Simulation summary

niobium selenide (NbSe) (space group P4/nmm) was studied in LAK (remark: doubtful), where its ⟨vF⟩ equals 3.883 10⁵ m/s. Within WC, Pb3ZrTiRuO9 (space group Amm2) (ε_biax = +2.4% in the (100) plane) is found to have a near-Fermi-level density of states (DOS, window half-width ≈ 0.4 eV) of 0.225 states/eV per atom, a spin polarisation near the Fermi level of -33.56 % and a highest spin magnetic moment among all atomic sites of 1.135 μB. TaRh intermetallic (space group Pm-3m) was studied in PBEsol, where its near-Fermi-level density of states (DOS, window half-width ≈ 0.2 eV) equals 1.417 states/eV per atom and its ⟨vF⟩ equals 4.365 10⁵ m/s. Within PET-OMat-S (machine-learned potential), VIr4Pd3 intermetallic (space group I4/mmm) (at the lattice parameters of VIr4Ni3) is found to have a bulk modulus K of 458 GPa. Within r²SCAN+rVV10, scheelite-type HfGeO4 (ε_biax = +2.4% in the (110) plane) is found to have a threshold energy for strong absorption (10 per micrometer) of 5.137 eV, a reflectance (589 nm) of 12.69 %, a refractive index n (λ = 589 nm) of 2.107, an extinction coefficient κ (λ = 589 nm) of 0.000, a refractive index n (λ = 193 nm) of 2.606 and an extinction coefficient κ (λ = 193 nm) of 0.484. Within PBEsol, Cd6Au intermetallic (space group R-3) (at the lattice parameters of Cd6Cu) is found to have a bulk modulus K of 71 GPa. ScV2B6 (space group P6/mmm) (P6/mmm order with 50% unlike pairs) was studied in OFR2, where its calculated electronic band gap equals 0.00 eV. hafnium zirconium nitride (Hf2ZrN2) (space group R3m) (at 2.5 GPa) was studied in LDA, where its volume per atom equals 13.2 Å³ per atom. Within PBEsol, pyrite-type SiN2 (ε_biax = +2.4% in the (001) plane) is found to have an electron band mass of 0.61 m_e. Within optPBE-vdW, La2SnBr2 (space group R-3m) is found to have a bulk modulus K of 21 GPa. In the lab, ZrO2 (monoclinic, P21/c) shows a smallest direct gap of 5.3 eV (electron energy loss spectroscopy). ZrO2 (space group Pca21) was studied in r²SCAN, where its calculated lowest direct bandgap equals 4.499 eV. Within MACE-MPA-0 (machine-learned potential), Pd3Cd intermetallic (space group P6_3/mmc) is found to have a ΔEf of -0.26 eV atom⁻¹. Hf2V6SiGe3 (space group C2) (on the lattice of Hf2Ta6SiGe3) was studied in LDA (VWN), where its near-Fermi-level density of states (DOS, window half-width ≈ 0.4 eV) equals 1.067 states/eV per atom. Within PBEsol, CaRuPb2O6 (space group R-3) is found to have a volume per atom of 13.5 Å³ per atom. Within PBEsol, CeAgCd2 intermetallic (space group Pm-3m) is found to have a density of 8.798 g/cc, an average nearest-neighbor distance of 2.928 Å and a cell parameter a of 7.094 Å. In experiments on AlSb (sphalerite, F-43m), the band gap is 1.6 eV (298 K). Within HSE06, wurtzite AlSb (space group P63mc) is found to have a calculated electronic band gap of 1.54 eV. Ba2ScBiZr2O9 (space group Cmmm) was studied in PBEsol, where its optical transition energy (median) equals 6.056 eV. Within MACE-MPA-0 (machine-learned potential), Sc3CoIn intermetallic (space group P6_3/mmc) (-0.8% [1-100] uniaxial strain) is found to have an energy difference ΔE with respect to the unstrained lattice of 0.324 meV per atom and a uniaxial stress (tension positive) of -0.633 GPa. Within rSCAN, cubic UNi2Sn is found to have a near-Fermi-level density of states (DOS, window half-width ≈ 0.2 eV) of 1.040 states/eV per atom and a ⟨vF⟩ of 2.088 10⁵ m/s. NpSi2 (space group C2/c) (+4.5% biaxial strain in the (001) plane) was studied in SCAN+rVV10, where its magnetization M equals 0.00 Bohr magnetons per atom. Measurements on HfPd2 (I4/mmm) find a = 3.4 Å (MoSi2 type). HfPd2 (space group I4/mmm) was studied in r²SCAN, where its density equals 12.91 g/cc, its average nearest-neighbor distance equals 2.782 Å, its cell parameter a equals 3.398 Å, its lattice parameter c equals 8.723 Å and its mean bond length between the Hf site and its 12 nearest neighbours equals 2.914 Å. Within r²SCAN, Pt5Cu intermetallic (space group P-62m) is found to have a near-Fermi-level density of states (DOS, window half-width ≈ 0.2 eV) of 1.556 states/eV per atom. Mg2TlSbN4 (space group Pmn2_1) was studied in HSE06, where its volume per atom equals 14.2 Å³ per atom. PbB2ZrO6 (space group R-3) was studied in HSEsol (remark: doubtful), where its electron band mass equals 0.70 m_e.